First-principles data

At the r2SCAN+rVV10 level, maricite NaMnPO₄ (biaxially strained by -0.5% in the (100) plane) (remark: not the ground state) shows a largest single-site spin moment (m_max) of 4.189 μ_B.
Experimentally, unstrained BiFeO3 (rhombohedrally distorted perovskite, R3c) has an ordered moment of 4.11 μB (single crystal, for Fe). At the SCAN level, R-phase BiFeO₃ (under uniaxial strain of +2% in the [0001] direction) shows a largest single-site spin moment (m_max) of 3.958 μ_B.
At the r2SCAN level, LiHgCrF₆ in No. 163 shows a largest single-site spin moment (m_max) of 2.860 μ_B.
According to PBE+U, Gd₆Pd₇Ga₈Al₈ in No. 225 has a largest single-site spin moment (m_max) of 7.010 μ_B.
At the HSE06 level, olivine-type LiMnAsO₄ (under uniaxial strain of +1% in the [001] direction) (remark: not the ground state) shows a largest single-site spin moment (m_max) of 4.263 μ_B.
At the HSEsol level, an ultrathin sheet of V₂S₃Se (remark: doubtful: the run may have ended in a false, metastable or unconverged electronic or spin state) shows a largest single-site spin moment (m_max) of 1.196 μ_B.
As measured, MnSeO4 (α, NiSO4 type, Cmcm) has an ordered moment of 4.76 μB (for Mn, 5 K, neutron diffraction). At the PBE+U level, MnSeO₄ in No. 63 (ferromagnetically ordered) shows a largest single-site spin moment (m_max) of 4.123 μ_B.
According to HSE06, FeNi₂TeO₆ in No. 146 (remark: not the ground state) has a largest single-site spin moment (m_max) of 4.116 μ_B.